Crystal & Symmetry & Case & expt. & Method & Remark & Result \\
\hline
BiPd(11-20) slab & #194 & film 6.4 angstroms in thickness & - & DFT-PBEsol & doubtful & mean density of states in a window of roughly ±0.2 eV centred on E_F 0.770 states/eV per atom \\
NaTl-type LiZn & Fd-3m & (111) surface, 3.6 Å film & - & DFT-PBE & - & electron work function 2.92 eV \\
In(001) slab & #139 & film 9.1 angstroms in thickness & In (I4/mmm): work function = 4.2 eV (clean surface in vacuum) & DFT-PBEsol & - & electron work function 4.05 eV \\
CaZnC2O6 & #148 & Ga on the C site (Ga_{C}), 1 in every 8 substituted & - & DFT-r2SCAN & - & length of lattice vector a 4.853 angstrom; unit-cell parameter c 16.05 angstrom; average distance from the dopant site to its 3 nearest neighbors 1.809 angstrom; change in cell volume per atom 1.938 % \\
gamma′-AlNi3 & - & - & formation enthalpy = -153 kJ/mol, or -0.397 eV/atom (298 K, Knudsen effusion mass spectrometry) & DFT-PBEsol & - & E_f -0.43 eV per atom \\
CoAg2Sn2(11-20) slab & #187 & film 8.8 angstroms in thickness & - & DFT-PBE & - & electron work function 4.41 eV \\
InGa2Al2Sb5 & #8 & neutral Sb vacancy (V_{Sb}) (next to 1 Al and 3 In), 30-atom host supercell & - & DFT-PBE & - & average outward breathing displacement of the defect's nearest neighbours -0.405 angstrom; maximum host-atom displacement 0.605 angstrom \\
AuCuSn2(11-20) slab & #187 & film 6.3 angstroms in thickness & - & DFT-PBEsol & - & electron work function 4.33 eV \\
cubic ZrC(110) slab & - & film 8.3 angstroms in thickness & ZrC (Fm-3m): mean surface energy = 0.9 J/m² & DFT-PBE & - & γ_surf 3.23 J/m2 \\
CaCd2C3N6(010) slab & #12 & film 5.3 angstroms in thickness & - & DFT-r2SCAN & - & electron affinity 2.64 eV \\
ZnO & F-43m & - & ZnO (hexagonal, P63mc): formation enthalpy = -348 kJ/mol (293 K) & AM05 & doubtful: it includes the strain energy of another functional's geometry & E_f -1.37 eV per atom \\
2H-WSSe & P63mc & sheet, 1 layer & - & DFT-PBE & doubtful & ionization potential (IP) 5.76 eV \\
Cu2GaAlSe4 & #82 & Pb on the Cu site (Pb_{Cu}) (site 2 of 2), 1 in every 8 substituted & - & DFT-PBE & - & length of lattice vector a 5.778 angstrom; unit-cell parameter c 11.33 angstrom; average distance from the dopant site to its 4 nearest neighbors 2.879 angstrom; change in cell volume per atom 5.625 % \\
α-Ta & - & - & volume = 18.06 Å³/atom (diffraction) & DFT-PBE & - & volume per atom 18.3 A^3/atom \\
Cd2HgZnS4 & P3m1 & As substituting for S (next to 3 Cd and 1 Hg), 6.25% As & - & DFT-PBEsol & doubtful: the moment doesn't fit the electron count, so bands are partly filled on this k-mesh & total spin magnetic moment of the cell 0.558 Bohr magnetons; maximum local spin moment 0.127 Bohr magnetons \\
Tl2O & #166 & sheet, 4 ML & - & rVV10 & - & electron affinity 4.03 eV \\
Ag2Ni3Sn2(001) slab & #12 & film 10.0 angstroms in thickness & - & DFT-PBE & - & electron work function 4.01 eV \\
CeHf3O8 & #221 & - & - & DFT-r2SCAN & doubtful: it includes the strain energy of another functional's geometry & E_mix (ref. CeO2 and HfO2, both Fm-3m) 51.86 meV/atom \\
Ir2PdNiGe4 & #6 & - & - & MACE-MPA-0 (machine-learned potential) & - & K_0 147 GPa \\
HfZrS3Se & #6 & - & - & rev-vdW-DF2 & doubtful & conduction-band effective mass 0.53 m_e \\
Hf3Nb2Al3 & #193 & - & - & AM05 & - & mean density of states in a window of roughly ±0.4 eV centred on E_F 0.716 states/eV per atom \\
HfZrTiN3 & #44 & - & - & SevenNet-l3i5 (machine-learned potential) & - & volume per atom 11.3 A^3/atom \\
Ba2ScTaS6 & #148 & - & - & DFT-HSE06 & - & calculated minimum direct band gap 1.484 eV \\
H2Mg2SiO5 & #8 & neutral H vacancy (V_{H}) (site 1 of 2), 40-atom host supercell & - & rSCAN & - & total spin magnetic moment of the cell 1 Bohr magnetons \\
CoNi3Si8 & Pm-3m & As substituting for Si, 12.5% As & - & DFT-PBE & - & mean density of states in a window of roughly ±0.4 eV centred on E_F 0.294 states/eV per atom \\
rhombohedral Bi2Se3 & #166 & sheet, 3 ML & - & DFT-HSE06 & - & electron affinity 5.04 eV \\
AgAu(101) slab & #123 & film 11.7 angstroms in thickness & - & DFT-PBE & doubtful: it includes the strain energy of another functional's geometry & γ_surf 0.76 J/m2 \\
MgHgSeTe & #156 & Al on the Mg site (Al_{Mg}), doped with 11.1% aluminum & - & DFT-PBEsol & - & calculated energy of the lowest unoccupied state relative to the highest occupied state 0.000 eV \\
Hf3Ge3N8 & #44 & - & - & DFT-HSE06 & - & calculated maximum gap around the Fermi energy 1.980 eV; calculated energy of the lowest unoccupied state relative to the highest occupied state 1.980 eV \\
t-ZrO2(100) slab & - & film 5.4 angstroms in thickness & ZrO2 (phase not stated): electron affinity = 2.5 eV & HSE06@PBE & - & electron affinity 1.48 eV \\
AgAu2(010) slab & #71 & film 8.2 angstroms in thickness & - & PET-OMAD-S (machine-learned potential) & - & γ_surf 1.18 J/m2 \\
TiSTe & - & P on the S site (P_{S}) in a sheet, in-plane ε_xx = ε_yy = +3%, 1/12 substitution & - & DFT-PBEsol & - & length of lattice vector a 3.626 angstrom; thickness between the outermost atoms 3.070 angstrom; average distance from the dopant site to its 3 nearest neighbors 2.381 angstrom; change in the in-plane area per atom 0.000 % \\